- tetragonal La₂RhSe (space group P4/mmm, tetragonal): HSE06 calculated band gap 0.00 eV
- tetragonal InBN₂ (space group P-4m2, tetragonal), uniaxial strain ∥ [001]: -1.5%: HSE06 calculated band gap 2.10 eV
- rhombohedral LiFeHf₂O₆ (space group R3, rhombohedral): r2SCAN+rVV10 calculated band gap 1.97 eV
- tetragonal Sc₂AuAg₃ (space group P4mm, tetragonal): r2SCAN+rVV10 calculated band gap 0.00 eV
- tetragonal CaSc₂Pt₃ (space group P4/mmm, tetragonal): SCAN calculated band gap 0.00 eV
- W3V2C5 (space group P-6m2): r2SCAN-L calculated band gap 0.00 eV
- RaAuSeF (space group P4/nmm), -1.5% biaxial strain in the (110) plane, other dimensions held: B1WC calculated band gap 1.16 eV
- trigonal ZrGe₂O₆ (space group P-31m, trigonal): HSE06 calculated band gap 5.33 eV
- ZrCu3NiGa (space group R3m): PBEsol calculated band gap 0.00 eV
- triclinic zinc monoarsenide (ZnAs) (space group P-1, triclinic): PBEsol calculated band gap 0.00 eV; vs experiment: ZnAs (Pbca): band gap = 0.9 eV (diffuse reflectance)
- tetragonal Sr₃Zn (space group P4/mmm, tetragonal): LDA calculated band gap 0.00 eV
- SrMg2TeO6 (space group R-3), at 10 GPa: GW (G0W0@HSE06) calculated band gap 6.92 eV